{"compound": "ZrSnO4", "space_group": "P-3m1", "system": "(0001)-plane biaxial strain: -0.75%", "method": "DFT-LDA", "calculated minimum direct band gap [eV]": 2.407}
{"compound": "rocksalt GeSe", "space_group": "Fm-3m", "system": "(001) in-plane biaxial strain of +3%, no out-of-plane cell relaxation", "method": "revPBE", "calculated minimum direct band gap [eV]": 0.403, "observed": "unstrained GeSe (Pnma): smallest direct gap 1.15 eV (single crystal, room-temperature absorption)"}
{"compound": "Ca2H3PO6", "space_group": "P-62m", "system": "+1.2% [0001] uniaxial strain", "method": "PBE0@PBE", "calculated minimum direct band gap [eV]": 4.213}
{"compound": "GeF2", "space_group": "P2_12_12_1", "system": "+4.5% [001] uniaxial strain, lateral dimensions fixed", "method": "rev-vdW-DF2", "calculated minimum direct band gap [eV]": 4.376}
{"compound": "LaScAl2O6", "space_group": "P4/mmm", "system": "on the lattice of LaYAl2O6", "method": "HSE06 hybrid DFT", "calculated minimum direct band gap [eV]": 4.071}
{"compound": "ScIn3N4", "space_group": "Pm-3m", "method": "r2SCAN meta-GGA", "calculated minimum direct band gap [eV]": 1.189}
{"compound": "In5GaSb6", "space_group": "Pm", "system": "+2.4% [010] uniaxial strain", "method": "DFT (PBEsol)", "remark": "doubtful: the gap is so narrow that the bands may be crossed or inverted", "calculated minimum direct band gap [eV]": 0.059}
{"compound": "Sr2ZrTiO6", "space_group": "Pmm2", "system": "under 6 GPa pressure", "method": "SCAN", "calculated minimum direct band gap [eV]": 3.149}
{"compound": "Sr2TiSnO6", "space_group": "Pmm2", "system": "under 7.5 GPa pressure", "method": "r²SCAN+D3(BJ)-ATM", "calculated minimum direct band gap [eV]": 2.997}
{"compound": "tetragonal K2SnCl6", "method": "r2SCAN meta-GGA", "calculated minimum direct band gap [eV]": 3.256}
{"compound": "demicheleite-(Cl) (BiSCl)", "system": "(001) in-plane biaxial strain of +3%, no out-of-plane cell relaxation", "method": "r²SCAN+D4", "calculated minimum direct band gap [eV]": 2.137, "observed": "unstrained BiSCl (Pnma): band gap 1.89 eV (experimental value quoted from Springer Materials)"}
{"compound": "PbGeO2", "space_group": "P4mm", "method": "DFT (PBE)", "calculated minimum direct band gap [eV]": 1.894}
{"compound": "AlN", "space_group": "P-6m2", "method": "HSE03", "calculated minimum direct band gap [eV]": 2.989, "observed": "AlN (F-43m): smallest direct gap 5.93 eV (film, spectroscopic ellipsometry)"}
{"compound": "Sc4InGaN6", "space_group": "Pm", "method": "HSE06+D3(BJ)-ATM", "calculated minimum direct band gap [eV]": 2.217}
{"compound": "Al4Se3S", "space_group": "P3m1", "method": "HSE06 hybrid DFT", "calculated minimum direct band gap [eV]": 3.104}
{"compound": "Hf4Pt3NiGe4", "space_group": "R3m", "method": "optB88-vdW", "calculated minimum direct band gap [eV]": 1.319}
{"compound": "Bi4S3Te3", "space_group": "R3m", "system": "(001)-plane biaxial strain: +1.5%", "method": "PBE+D3(BJ)", "calculated minimum direct band gap [eV]": 0.254, "observed": "unstrained Bi2Te1.5S1.5 (alloy, R-3m): band gap 0.2 eV (ARPES at 10-80 K)"}
{"compound": "In2AlN3", "space_group": "P-3m1", "system": "+1.2% [11-20] uniaxial strain", "method": "HSE06@PBE", "calculated minimum direct band gap [eV]": 1.841}
{"compound": "ScAl3O6", "space_group": "Cm", "system": "on the lattice of ScGa3O6", "method": "DFT (PBEsol)", "remark": "doubtful: this method may have relaxed the cell to another structure than the given one", "calculated minimum direct band gap [eV]": 4.023}
{"compound": "SnWO5", "space_group": "Pmn2_1", "system": "(010)-plane biaxial strain: -1.5%", "method": "DFT (PBE)", "calculated minimum direct band gap [eV]": 1.024}
{"compound": "rutile GeO2", "space_group": "P42/mnm", "method": "GW (G₀W₀@PBE)", "calculated minimum direct band gap [eV]": 4.053, "observed": "band gap 4.6 eV (rutile, single crystal, spectroscopic ellipsometry)"}
{"compound": "hexagonal Li3P", "space_group": "P63/mmc", "system": "+0.5% biaxial strain in the (11-20) plane", "method": "GW (G₀W₀@PBE)", "calculated minimum direct band gap [eV]": 2.952}
{"compound": "BaLaGaO4", "space_group": "I4mm", "method": "HSE06@PBE", "calculated minimum direct band gap [eV]": 5.085}
{"compound": "InAl3P2As2", "space_group": "Pm", "system": "(001)-plane biaxial strain: +2.4%", "method": "HSE06 hybrid DFT", "calculated minimum direct band gap [eV]": 1.806}